Calculated properties

compound & space group & case & theory & remark & result & experiment \\
\hline
cubic LiZnN & F-43m & - & r²SCAN0 & - & a 4.838 Å & a = 4.877 Å (C1_b, ordered) \\
Heusler Pd2HfAl & Fm-3m & - & HSEsol & - & ΔE_f -0.96 eV atom⁻¹ & - \\
ZnSc2S4 & Fd-3m & on the r2SCAN structure & B3LYP & - & theoretical VBM–CBM gap 1.94 eV & band gap = 2.07 eV (powder, diffuse reflectance) \\
normal spinel MgAl2O4 & - & - & PBE+D3 & - & average volume per atom 9.5 A^3/atom & volume = 9.42 Å³/atom (diffraction) \\
orthorhombic CsSCN & Pnma & - & GGA-PBEsol & - & bulk modulus B 13 GPa & bulk modulus = 13.2 GPa (adiabatic) \\
2H-WSe2 & - & - & LAK & without LO-TO splitting & highest-frequency Γ mode without LO–TO splitting 305 cm^-1 & highest zone-centre phonon = 310 cm⁻¹ (resonant Raman scattering) \\
cubic Mg2Si & - & - & GGA-PBE & - & ΔE_f -0.16 eV atom⁻¹ & formation enthalpy = -63.59 kJ/mol (cubic) \\
Cu3SbSe3 & Pnma & - & revPBE & - & theoretical smallest valence-to-conduction band separation at the same k-point 0.71 eV & - \\
A15 V3Ge & Pm-3n & - & GGA-PBEsol & - & bulk modulus B 202 GPa & bulk modulus = 173 GPa (4.2 K) \\
alpha-Sn & Fd-3m & - & B3LYP & the same as without the splitting, since it has no polar mode & highest zone-centre mode frequency (LO/TO splitting included) 183 cm^-1 & zone-centre LO phonon = 197 cm⁻¹ (α-Sn, diamond structure, degenerate with TO) \\
Tl3TaS4 & I-43m & - & GGA-PBEsol & - & a 7.600 Å & a = 7.67 Å (diffraction) \\
MnP-type NiSi & - & - & r²SCAN & - & cohesive energy (E_c) 5.12 eV atom⁻¹ & - \\